Simulation summary

ZrWAlC (P-3m1) by r²SCAN+D3(BJ)-ATM → E_form -0.4 eV atom⁻¹
inverse perovskite Ba3PbO (Pm-3m) by MACE-MPA-0 (machine-learned potential) → E_form -1.4 eV atom⁻¹
BaPtIn3 (I4mm) by BLYP (remark: without LO-TO splitting) → highest phonon wavenumber at q = 0 (without LO–TO splitting) 140 cm⁻¹
Ba3In4O9 (R32) by r2SCAN meta-GGA → m_e* 0.27 m0
Ti3GeTe8 (P2) by r²SCAN+SOC (remark: doubtful: it includes the strain energy of another functional's geometry) → E_form -0.5 eV atom⁻¹
TiPt5P (P4/mmm) by OFR2 → theoretical electronic band gap 0.0 eV
WMo2Al (Ama2) by HSE06 hybrid DFT → density of states N(E) averaged over approximately E_F ± 0.2 eV 0.373 states/eV per atom
strontium thioaluminate (SrAl2S4) (I422), biaxially strained by +1.6% in the (110) plane by DFT (PBEsol) → lowest Γ-point phonon frequency excluding acoustic modes (imaginary reported as negative) 61.74 cm⁻¹, mean electronic dielectric constant ε_∞ 4.803, orientationally averaged refractive index in the long-wavelength limit 2.192
Na3H2At (I4/mmm) by r2SCAN meta-GGA (remark: without LO-TO splitting) → highest phonon wavenumber at q = 0 (without LO–TO splitting) 776 cm⁻¹
CuAgIn2Se2Te2 (P1), [010], [100] shear strain component = +1.5% by r2SCAN meta-GGA → lowest Γ-point phonon frequency excluding acoustic modes (imaginary reported as negative) 39.96 cm⁻¹
ScCdPt4 (F-43m) by HSE06 hybrid DFT → theoretical electronic band gap 0.0 eV
Fr3CsAt4 (Im-3m) by r²SCAN+D3(BJ)-ATM → total (electronic + ionic) dielectric constant 7
La4S2TeSeH4 (C2/m), biaxially strained by +0.75% in the (010) plane by r2SCAN meta-GGA → strain energy 1.046 meV/atom, average in-plane stress (tensile positive) 1.118 GPa
MgCdSeTe (I212121) by DFT (PBEsol) → E_form -0.7 eV atom⁻¹
Bi3S3Se2 (I4/mmm) by rVV10 → lowest Γ-point phonon frequency excluding acoustic modes (imaginary reported as negative) -106.4 cm⁻¹
SrSi4O9 (C2) by r2SCAN meta-GGA → E_form -3.1 eV atom⁻¹
VPd2 (Immm), -2.4% strain along [001], no Poisson relaxation by HSE12s → density of states N(E) averaged over approximately E_F ± 0.2 eV 0.620 states/eV per atom, Fermi-surface average of v_F 5.378 10⁵ m/s, strain energy 8.126 meV/atom, uniaxial stress σ (positive in tension) -8.203 GPa
MgLa2TiO6 (R-3) by DFT (PBEsol) → cell volume per atom 12 Å³ per atom; vs expt.: MgLa2TiO6 (P21/c): volume = 12.10 Å³/atom (diffraction)
V4C3 (Cmmm) by HSE06 hybrid DFT (remark: doubtful: it includes the strain energy of another functional's geometry) → E_form -0.6 eV atom⁻¹
Ir2Rh3Al5 (P4/mmm) by WC → density of states N(E) averaged over approximately E_F ± 0.2 eV 0.262 states/eV per atom
Ti2NbRh3 (P4/mmm) by r²SCAN+SOC → density of states N(E) averaged over approximately E_F ± 0.2 eV 0.959 states/eV per atom
In2Ga2AlAs5 (I-4m2), biaxially strained by -1.6% in the (001) plane by DFT (PBEsol) → cell volume per atom 24 Å³ per atom
Na2YAgBr6 (R3) by DFT (PBEsol) → m_e* 0.44 m0
RuCu8 (I4/mmm) by DFT (PBEsol) (remark: without LO-TO splitting) → highest phonon wavenumber at q = 0 (without LO–TO splitting) 239 cm⁻¹